Within QSGW with the vertex, Sr₃BiN [Pm3̄m] is found to have a vertex-corrected QSGW band gap of 1.41 eV and a minimum direct band gap from QSGW with vertex corrections of 1.41 eV. Experiment gives it an optical gap of 0.89 eV (at an unstated temperature, by diffuse reflectance, on a powder) and a band gap of 0.89 eV (powder, diffuse reflectance).
Within QSGW with the vertex, ordered AlSb₀.₅P₀.₅ [I4̄2d] is found to have a vertex-corrected QSGW band gap of 2.15 eV and a minimum direct band gap from QSGW with vertex corrections of 2.15 eV.
Within QSGW with the vertex, ZnSnGeAsP [P1] is found to have a vertex-corrected QSGW band gap of 0.42 eV and a minimum direct band gap from QSGW with vertex corrections of 0.69 eV.
Within QSGW with the vertex, Al₂SiTe [I4̄2d] is found to have a vertex-corrected QSGW band gap of 1.83 eV and a minimum direct band gap from QSGW with vertex corrections of 1.83 eV.